Simulation summary

[r2SCAN+rVV10] SrPd3In2 (space group P6/mmm): shear modulus G = 48 GPa, Young's modulus = 124 GPa
[r2SCAN] FeNiCuGe2 (space group P3m1): theoretical E_g = 0.00 eV
[r2SCAN] Na3AlAs2 (space group Ibam), (010) surface: ionization potential = 2.85 eV
[G0W0 from r2SCAN] β-Ga2Se3, start: r²SCAN: lowest direct QP gap from one-shot GW starting from r2SCAN = 2.45 eV, energy of the minimum direct gap above E_g in r²SCAN-based G₀W₀ = 0.00 eV; vs observed: band gap 1.98 eV (β, 300 K, electrical)
[r2SCAN] Zr4BeN2 (space group Cmcm): bulk modulus B_0 = 174 GPa
[r2SCAN] SnTe3O8 (space group Ia-3): net magnetization = 0.00 μ_B/atom
[r2SCAN] Mg8Hg3OsS12 (space group P1) (remark: the magnetic order is undecided): max. atomic moment = 0.98 μ_B, magnetic polarization J = 0.04 T, E(lowest non-FM order) − E(FM) = 0.0 meV per magnetic atom
[the study of a defect (r2SCAN+rVV10, along one configuration coordinate)] Re3Se7Br7 (space group P31c), As on Se's site: Huang-Rhys factor of the defect = 9.4, width of the acceptor-related luminescence band at room temperature = 0.24 eV
[r2SCAN] Zr3PbO (space group Cmcm): mean energy for a set of vacant lattice sites = 0.49 eV
[r2SCAN] ZnInAsTe (space group R3m): bulk modulus B_0 = 53 GPa
[r2SCAN] Mo11NiSi24 (space group P1): bulk modulus B_0 = 210 GPa
[HSE06] ordered Zn2Sn0.125Si0.875O5 (space group Cm): theoretical band gap with SOC = 3.97 eV
[r2SCAN] Cu3GeO4 (space group Pmn2_1) (remark: the magnetic order is undecided): max. atomic moment = 0.34 μ_B, magnetic polarization J = 0.13 T, magnitude of the spin polarisation of the Fermi-level density of states = 100 %, E(lowest non-FM order) − E(FM) = 0.0 meV per magnetic atom
[r2SCAN] LaAg2Bi2 (space group Cmcm): shear modulus G = 27 GPa, Young's modulus = 72 GPa
[r2SCAN] ordered GeSe0.75S0.25(100) slab (space group Pmn2_1): specific surface energy = 0.13 J m⁻²
[HISS] liberite (Li2BeSiO4): theoretical bandgap energy E_g from HISS = 9.17 eV, theoretical E_g^dir − E_g (HISS) = 0.29 eV
[r2SCAN] Mn3RuAl4(001) slab (space group Pmma): work function Φ = 4.70 eV
[r2SCAN] Mg3Ir (space group P6_3/mmc): theoretical E_g = 0.00 eV
[r2SCAN] NiSbS3 (space group C2/m): theoretical minimum vertical gap between the valence and conduction bands = 0.51 eV
[r2SCAN+U] Mg3Fe3(AsO4)4 (space group P2_1/c): max. atomic moment = 3.43 μ_B, magnetic polarization J = 0.00 T, E(lowest non-FM order) − E(FM) = -6 meV per magnetic atom
[optB86b-vdW] Sr2PdAl (space group R3m): D_calc = 3.85 g/cc, ΔE vs. competing phases = 36 meV per atom, N(E_F) = 0.84 per eV per atom
[r2SCAN] ZrRuSi (space group P-62m): cell volume per atom = 15.9 A^3/atom; vs observed: volume 15.78 Å³/atom (diffraction)
[r2SCAN+rVV10] Ti2Sn3O10(010) slab (space group Cmm2): specific surface energy = 1.16 J m⁻²
[r2SCAN] SrYPd2 (space group P4/mmm): shear modulus G = 26 GPa, Young's modulus = 68 GPa
[r2SCAN+rVV10] Ag2ZnSnTe4(110) slab (space group I-4): specific surface energy = 0.51 J m⁻²
[r2SCAN] Cr3Ni12Zn (space group P4/mmm), elements: metals: lowest energy change on exchanging the positions of two dissimilar atoms = -0.05 eV
[r2SCAN] Cu24Al7Bi (space group Imm2): bulk modulus B_0 = 142 GPa
[r2SCAN+rVV10] Sb2Se3 (space group P-3m1): net magnetization = 0.00 μ_B/atom
[r2SCAN] Ca10Si3O12(SO4)3F2(0001) slab (space group P-6): specific surface energy = 0.75 J m⁻²
[r2SCAN] GdPaAs2 (space group P4/mmm) (remark: 100% if the elements aren't told apart): relative area of the most exposed facet family in the Wulff construction = 67 %
[r2SCAN] CaNi3 (space group R-3m): surface energy of the most stable facet and termination = 0.91 J m⁻², work function ϕ of the energetically favoured termination of the easiest-to-form crystal face = 2.07 eV
[the filling of voids (r2SCAN)] Mg2Si2As3P (space group C2), element: H: hydrogen atoms accommodated per host formula unit = 2